Computed values

anatase titania (I41/amd) (biaxially strained by +2% in the (001) plane, cell otherwise fixed) was studied in Buckingham (force field), where its energy relative to the unstrained cell equals 13.77 meV/atom and its mean in-plane stress, positive in tension equals 9.145 GPa.

Within vdW-DF-C09, LiBiMoO6 (Imma) is found to have a theoretical smallest direct gap of 1.541 eV.

A 2D slab of tungsten disulphide was studied in LDA, where its theoretical smallest direct gap equals 1.869 eV.

Within PBE, C40 vanadium digermanide is found to have a formation energy of -0.18 eV/atom.

Within r2SCAN, rock-salt cadmium telluride (Fm-3m) is found to have a density of states within about 0.2 eV of the Fermi level of 0.334 states/eV per atom and a mean Fermi velocity of 5.094 10⁵ m/s.

Within PBEsol, SnGe2C (R3m) is found to have a lattice constant a of 3.772 Å, a lattice constant c of 18.78 Å, a density of 5.941 g/cm³ and a mean distance to the nearest neighbour of 2.166 Å.

Mo5B2Si (I4/mcm) was studied in r2SCAN, where its lattice constant a equals 6.030 Å, its lattice constant c equals 11.10 Å, its density equals 8.714 g/cm³, its mean distance to the nearest neighbour equals 2.296 Å, its shortest distance from Si to its first shell of neighbours equals 2.568 Å and its longest distance from Si to its first shell of neighbours equals 2.775 Å. As measured, it has a = 6.001, c = 11.022 Å (powder X-ray diffraction) and a density of 8.8 g/cm³ (T2, tetragonal D8).

TaWMo2Se8 (tantalum tungsten molybdenum selenide) (Pmm2) (+3% (010) biaxial strain) was studied in GFN1-xTB (tight binding), where its volume equals 20.1 Å³/atom.

hexagonal tungsten carbide was studied in PBEsol, where its density of states within about 0.2 eV of the Fermi level equals 0.146 states/eV per atom.

Within PBEsol, NiAs-type PtSb (P63/mmc) (initially P63/mmc) is found to have an elastic Debye temperature of 204.6 K.

Within PET-OMat-S (machine-learned potential), NbMo3N4 (niobium molybdenum nitride) (P-6m2) (+0.5% (0001) biaxial strain) is found to have a volume of 10.4 Å³/atom.

CsInO2 (cesium indium oxide) (P63/mmc) (16 GPa) was studied in HSE06@PBE, where its theoretical band gap equals 4.28 eV.